Pb2NbO2(SeO3)2Cl (P21, monoclinic) was studied in r2SCAN+D4, where its E_f equals -1.61 eV per atom.
zircon-type ScPO4 was studied in r2SCAN+D3, where its E_f equals -3.21 eV per atom.
Within DFT-PBEsol, Ag2VI3O11 (Pbca, orthorhombic) is found to have an E_f of -0.73 eV per atom.
In experiments on AlN (P63mc), the formation enthalpy is -76.5 kcal/mol, or -1.66 eV/atom (298 K). AlN (F-43m) was studied in DFT-r2SCAN, where its E_f equals -1.61 eV per atom.
In experiments on CdSe (P63mc), the formation enthalpy is -136.1 kJ/mol (298 K). cubic CdSe (F-43m, cubic) was studied in DFT-PBEsol, where its E_f equals -0.57 eV per atom.
Lu5Si3 (P63/mcm) was studied in MS2, where its E_f equals -0.68 eV per atom.
Measurements on IrO2 (P42/mnm) find a formation enthalpy of -243 kJ/mol (298 K, Barin thermochemical tables). Within BEEF-vdW, IrO2 (P42/mnm) is found to have an E_f of -0.77 eV per atom.
Experiment gives OsO2 (P42/mnm) a formation enthalpy of -294.55 kJ/mol (298 K). OsO2 (P42/mnm, tetragonal) was studied in PBE+D3, where its E_f equals -0.90 eV per atom.